Calculated properties

Na2Ba2UO2S4 in P-1 was studied in r2SCAN meta-GGA, where its hole effective mass m_h* harmonically averaged over directions equals 1.864 m₀.

Within r2SCAN meta-GGA, CaCdPH in P63mc is found to have a hole effective mass m_h* harmonically averaged over directions of 0.643 m₀.

CdS in R3m was studied in r²SCAN+SOC, where its hole effective mass m_h* harmonically averaged over directions equals 0.407 m₀. Experiment gives CdS (wurtzite, P63mc) a hole mass of 0.8 m_e.

C7H7ClO4 in P-1 ((010) in-plane biaxial strain of +4.5%) was studied in rVV10 (remark: doubtful), where its hole effective mass m_h* harmonically averaged over directions equals 4.624 m₀.

Within rev-vdW-DF2, SnPt2S4Se2 in P3m1 (remark: doubtful: the gap is so narrow that the bands may be inverted) is found to have a hole effective mass m_h* harmonically averaged over directions of 0.847 m₀.

Within optB88-vdW, AgPbSeF in P4/nmm is found to have a hole effective mass m_h* harmonically averaged over directions of 0.603 m₀.

Within SCAN+rVV10, titanium trisulphide in P21/m (under +4.5% shear between [010] and [001]) (remark: doubtful) is found to have a hole effective mass m_h* harmonically averaged over directions of 0.686 m₀. Experimentally, unstrained TiS3 (P21/m) has a hole mass of 0.37 m_e (along a, nano-ARPES).

Within rSCAN, W2Mo2Se3Te5 in P3m1 ((0001) in-plane biaxial strain of -1.5%) (remark: doubtful) is found to have a hole effective mass m_h* harmonically averaged over directions of 0.738 m₀.

C10H10F6ClN2P in C2/m was studied in r²SCAN+D3(BJ) (remark: doubtful), where its hole effective mass m_h* harmonically averaged over directions equals 6.406 m₀.

ordered Zr0.25Ti0.75O2 in Pm (-2.4% [010] uniaxial strain) was studied in r2SCAN meta-GGA, where its hole effective mass m_h* harmonically averaged over directions equals 1.666 m₀, its E(ε) − E(0) equals 7.692 meV atom⁻¹ and its uniaxial stress (tension positive) equals -8.310 GPa.

Ca2CdO3 in C2/c was studied in r2SCAN meta-GGA (remark: doubtful), where its hole effective mass m_h* harmonically averaged over directions equals 1.643 m₀.

Within DFT-LDA, Ba2Bi2O5 in P21/c is found to have a hole effective mass m_h* harmonically averaged over directions of 1.413 m₀.